Q: What does PBEsol give for TiSi₂O₆ (space group C2, No. 5) (-1.6% biaxial strain in the (001) plane)?
A: The lattice parameter a is 9.256 Å, the cell length b is 4.865 Å, the lattice parameter c is 5.677 Å, the crystallographic density Dx is 2.599 g cm⁻³, the average distance from each atom to its closest neighbor is 1.654 Å and the shortest bond length from Ti to its first coordination sphere is 1.805 Å.

Q: What does r²SCAN give for SnSi₄CGe₄ (space group R3m, No. 160)?
A: The lattice parameter a is 3.848 Å, the lattice parameter c is 47.68 Å, the crystallographic density Dx is 4.348 g cm⁻³ and the average distance from each atom to its closest neighbor is 2.283 Å.

Task: estimate the PBE result for Li2Sr2Mg2O5 (space group P-3m1).
Answer: lattice parameter a 3.343 Å, lattice parameter c 13.70 Å, crystallographic density Dx 3.979 g cm⁻³ and average distance from each atom to its closest neighbor 2.227 Å

Q: What does PBEsol give for Ti₂BaSb₂S (space group P4/mmm, No. 123)?
A: The lattice parameter a is 4.675 Å, the lattice parameter c is 6.494 Å, the crystallographic density Dx is 5.951 g cm⁻³, the average distance from each atom to its closest neighbor is 2.673 Å, the shortest bond length from Ti to its first coordination sphere is 2.337 Å and the longest Ti–X distance (X = first-shell neighbor) is 2.337 Å.

Task: estimate the PBE result for PdPt₂CoSi₄ (space group Pm, No. 6) (-1% biaxial strain in the (100) plane).
Answer: lattice parameter a 5.500 Å, cell length b 3.472 Å, lattice parameter c 5.935 Å, crystallographic density Dx 9.784 g cm⁻³, average distance from each atom to its closest neighbor 2.363 Å and shortest bond length from Pt to its first coordination sphere 2.408 Å

Task: estimate the r²SCAN result for W₂O₃Se₃ (space group Cmm2, No. 35) (at 4 GPa).
Answer: lattice parameter a 7.397 Å, cell length b 9.069 Å, lattice parameter c 5.133 Å, crystallographic density Dx 6.295 g cm⁻³ and average distance from each atom to its closest neighbor 2.032 Å

Q: What does r2SCAN+rVV10 give for SnCdO₂ (space group P4mm, No. 99) (at 4.5 GPa)?
A: The lattice parameter a is 3.843 Å, the lattice parameter c is 4.099 Å, the crystallographic density Dx is 7.217 g cm⁻³, the average distance from each atom to its closest neighbor is 2.167 Å, the shortest bond length from Sn to its first coordination sphere is 2.144 Å and the longest Sn–X distance (X = first-shell neighbor) is 2.144 Å.

Task: estimate the PBEsol result for TaNbAsP (space group Imm2) (+3% biaxial strain in the (010) plane).
Answer: lattice parameter a 3.461 Å, cell length b 3.296 Å, lattice parameter c 11.81 Å, crystallographic density Dx 9.364 g cm⁻³, average distance from each atom to its closest neighbor 2.570 Å and shortest bond length from P to its first coordination sphere 2.551 Å

Task: estimate the r²SCAN result for Ta₂LuYO₈ (space group P2, No. 3) (+2.4% biaxial strain in the (010) plane).
Answer: lattice parameter a 5.217 Å, cell length b 5.310 Å, lattice parameter c 5.408 Å, crystallographic density Dx 8.406 g cm⁻³, average distance from each atom to its closest neighbor 1.989 Å and shortest bond length from Ta to its first coordination sphere 1.879 Å

Task: estimate the PBE+D3(BJ) result for SnW₃S₅Se₃ (space group P3m1, No. 156) (-4.5% uniaxial strain along [11-20]).
Answer: lattice parameter a 3.253 Å, lattice parameter c 25.43 Å, crystallographic density Dx 7.834 g cm⁻³, average distance from each atom to its closest neighbor 2.484 Å, shortest bond length from W to its first coordination sphere 2.406 Å and longest W–X distance (X = first-shell neighbor) 2.545 Å

Q: What does PBE give for B1 ZrN (at 10 GPa)?
A: The lattice parameter a is 4.528 Å, the crystallographic density Dx is 7.528 g cm⁻³, the average distance from each atom to its closest neighbor is 2.264 Å and the average distance from the Zr site to its 6 nearest neighbors is 2.264 Å.
In experiments on ZrN (fcc, Fm-3m) at ambient pressure, a = 4.577 Å and the density is 7.32 g/cm³.

Q: What does PBEsol give for Ti5Al2C3 (space group R-3m) (+1% uniaxial strain along [1-100])?
A: The lattice parameter a is 3.068 Å, the lattice parameter c is 48.09 Å, the crystallographic density Dx is 4.209 g cm⁻³, the average distance from each atom to its closest neighbor is 2.244 Å, the shortest bond length from C to its first coordination sphere is 2.059 Å and the longest C–X distance (X = first-shell neighbor) is 2.189 Å.
As measured, unstrained Ti5Al2C3 (R-3m) has a = 3.064, c = 48.23 Å (powder, X-ray diffraction).

Task: estimate the PBE result for BaNiS2 (space group P4/nmm) (+2% uniaxial strain along [001]).
Answer: lattice parameter a 4.412 Å, lattice parameter c 9.164 Å, crystallographic density Dx 4.843 g cm⁻³, average distance from each atom to its closest neighbor 2.538 Å, shortest bond length from Ni to its first coordination sphere 2.338 Å and longest Ni–X distance (X = first-shell neighbor) 2.338 Å
In experiments on unstrained BaNiS2 (P4/nmm), a = 4.44, c = 8.912 Å (300 K, synchrotron powder XRD). In experiments on unstrained BaNiS2 (tetragonal, P4/nmm), the density is 4.93 g/cm³ (single crystal, from cell volume, X-ray).

Q: What does PBE give for MgSiO3 (space group C2/m)?
A: The lattice parameter a is 12.81 Å, the cell length b is 2.919 Å, the lattice parameter c is 5.635 Å, the crystallographic density Dx is 3.212 g cm⁻³, the average distance from each atom to its closest neighbor is 1.711 Å and the conventional unit-cell parameter β is 99.96 degrees.
In the lab, MgSiO3 (enstatite, orthorhombic, Pbca) shows a density of 3.2 g/cm³.

Q: What does PBE give for Mn₃Ti₃Si₈ (space group Pmm2, No. 25)?
A: The lattice parameter a is 3.308 Å, the cell length b is 3.673 Å and the lattice parameter c is 15.77 Å.

Q: What does PBEsol give for GeSb2Se4 (space group I-4m2)?
A: The lattice parameter a is 5.649 Å, the lattice parameter c is 11.14 Å, the crystallographic density Dx is 5.903 g cm⁻³, the average distance from each atom to its closest neighbor is 2.790 Å, the shortest bond length from Sb to its first coordination sphere is 2.825 Å and the longest Sb–X distance (X = first-shell neighbor) is 2.853 Å.